Simulation summary

[DFT-PBEsol] BiZr (P4/nmm): average volume per atom = 24.6 Å3/atom; vs experiment: BiZr (Cmcm): volume = 24.80 Å³/atom (293 K, diffraction)